Calculated properties

| crystal | space group | system | method | remark | result | observed |
|---|---|---|---|---|---|---|
| SnSi7C8 | Pm | -1.5% biaxial strain in the (001) plane | DFT (PBE) | - | hole mass (harmonic mean over directions) 0.665 m_e; energy relative to the unstrained cell 8.572 meV/atom; mean in-plane stress, positive in tension -8.339 GPa | - |
| Cs3HBr2 | P-6m2 | - | DFT-LDA | - | bulk modulus 15 GPa | - |
| BaSrTi2O6 | Fm-3m | - | LDA (VWN) | - | calculated band gap 1.71 eV | Ba0.5Sr0.5TiO3 (alloy, Pm-3m): optical gap 3.2 eV (film, spin-coated at 8000 rpm on Si(100), annealed 850 C, reflectance Tauc plot) |
| Sr2ZrNbO6 | P4/mmm | - | r2SCAN meta-GGA | - | energy of formation -3.35 eV/atom | - |
| ordered Ga0.5Al0.5P | P-4m2 | uniaxial [001] strain of +1.5% | DFT (PBEsol) | - | lattice constant a 3.840 Å; lattice constant c 5.533 Å; density 3.229 g/cm³; mean distance to the nearest neighbour 2.365 Å; shortest distance from Al to its first shell of neighbours 2.369 Å; longest distance from Al to its first shell of neighbours 2.369 Å | - |
| Fe6Zn2CSe | P4/mmm | - | MACE-MPA-0 (machine-learned potential) | - | lowest optical phonon at the zone centre (negative if imaginary) -203.8 cm⁻¹ | - |
| PbMgSSe | P4/mmm | - | SevenNet-l3i5 (machine-learned potential) | - | lowest optical phonon at the zone centre (negative if imaginary) -125.2 cm⁻¹ | - |
| zinc-blende ZnS | - | -1.5% biaxial strain parallel to (001) | HSE06@PBE | - | calculated band gap 3.20 eV | unstrained ZnS (zincblende, F-43m): band gap 3.8 eV (direct) |
| 1T-SnSe2 | P-3m1 | - | PBEsol0 | - | calculated band gap 1.51 eV | band gap 1.0 eV (1T layered hexagonal (trigonal), optical absorption) |
| Li4AsH | I41/a | - | DFT (PBE) | - | hole mass (harmonic mean over directions) 0.950 m_e | - |
| Ni3Al5 | P4/mmm | +2% biaxial strain in the (001) plane | DFT (PBEsol) | doubtful: the k-mesh, or the interpolation on it, may be too coarse | density of states within about 0.2 eV of the Fermi level 0.286 states/eV per atom | - |
| Li3Cu3PAs | P3m1 | - | DFT (PBEsol) | - | calculated band gap 0.00 eV | - |
| ordered Si0.5Ge0.5 | P63mc | in the SiSn lattice | DFT-LDA | doubtful | elastic constant C44 34.75 GPa; Poisson's ratio (Hill average) -0.046; longitudinal speed of sound in a polycrystal 4.912 km/s; transverse speed of sound in a polycrystal 3.548 km/s; elastic Debye temperature 384.4 K | - |
| Mo3VS7Se | P3m1 | -0.5% biaxial strain parallel to (0001) | DFT-LDA | doubtful | energy relative to the unstrained cell 0.793 meV/atom; mean in-plane stress, positive in tension -1.419 GPa | - |
| AlTaO4 | I-4m2 | - | MACE-MPA-0 (machine-learned potential) | - | elastic constant C44 66.50 GPa; Poisson's ratio (Hill average) 0.319; longitudinal speed of sound in a polycrystal 6.532 km/s; transverse speed of sound in a polycrystal 3.370 km/s; elastic Debye temperature 493.3 K | - |
| orthorhombic ZnSiN2 | Pna21 | - | revPBE+D3(BJ) | - | mean electron mass 0.34 m_e | - |
| PbFeO2 | P4/mmm | - | DFT (PBEsol) | - | net moment 0.79 μB/atom | - |
| 51R-SiC | - | - | DFT (PBEsol) | - | volume 10.3 Å³/atom | volume 10.34 Å³/atom (51-layer polytype, diffraction) |
| Pd8In2Se | P4/mmm | +4.5% shear deformation between [100] and [001] | optB88-vdW | - | density of states within about 0.4 eV of the Fermi level 0.349 states/eV per atom | - |
| high cristobalite (SiO2) | - | +1% biaxial strain in (111), no Poisson relaxation | non-SCC DFTB (tight binding) | - | lowest optical phonon at the zone centre (negative if imaginary) -56.98 cm⁻¹ | - |
| TiTaNb2 | Pmmm | - | PET-OMAD-S (machine-learned potential) | - | shear modulus (Hill average) 19.92 GPa; Young's modulus (Hill average) 57.08 GPa; Poisson's ratio (Hill average) 0.432; longitudinal speed of sound in a polycrystal 4.092 km/s; transverse speed of sound in a polycrystal 1.412 km/s; elastic Debye temperature 185.1 K | - |
| GeTiO4 | P63mc | - | r2SCAN meta-GGA | - | calculated smallest direct gap 4.833 eV | - |
| NiSi2 | Fm-3m | - | GFN1-xTB (tight binding) | without LO-TO splitting | top optical phonon 188 cm-1 | - |
| Hf2ZrTiO8 | P-4m2 | - | SevenNet-l3i5 (machine-learned potential) | - | energy of formation -3.27 eV/atom | - |
| ZrTaSi2 | Pmmm | - | r2SCAN meta-GGA | - | density of states within about 0.2 eV of the Fermi level 0.473 states/eV per atom; mean Fermi velocity 6.229 10⁵ m/s | - |
| TaCoAl10 | R-3 | -0.8% biaxial strain parallel to (0001) | EAM (force field) | doubtful: it relaxed to a cell whose proportions differ from the given one's by over 8% | energy relative to the unstrained cell 1.176 meV/atom; mean in-plane stress, positive in tension -1.467 GPa | - |
| ZrGeTe4 | Cmc21 | +1.5% shear strain between [100] and [001] | DFT-LDA | - | energy relative to the unstrained cell 0.416 meV/atom; shear stress 0.313 GPa | - |
| InB3N3Sb | Pmm2 | under 6 GPa pressure | PBE+D3(BJ) | - | volume 15.1 Å³/atom | - |
| TaRu2Al | P4/mmm | +2.25% shear strain between [100] and [001] | DFT (PBEsol) | - | density of states within about 0.2 eV of the Fermi level 0.229 states/eV per atom; mean Fermi velocity 4.876 10⁵ m/s; energy relative to the unstrained cell 2.696 meV/atom; shear stress 2.652 GPa | - |
| Cr4MoCAs4 | P3m1 | in the W4MoCAs4 lattice | DFT (PBE) | - | density of states within about 0.2 eV of the Fermi level 0.801 states/eV per atom; spin polarisation near the Fermi level 4.29 %; largest spin moment on one atom 2.923 μB | - |
| MgMnTe4 | P21/c | - | DFT (PBEsol) | - | mean distance from the Mn site to its 6 nearest neighbours 2.601 Å | - |
| rutile-type WO2 | - | - | DFT (PBEsol) | - | density of states within about 0.2 eV of the Fermi level 0.262 states/eV per atom | - |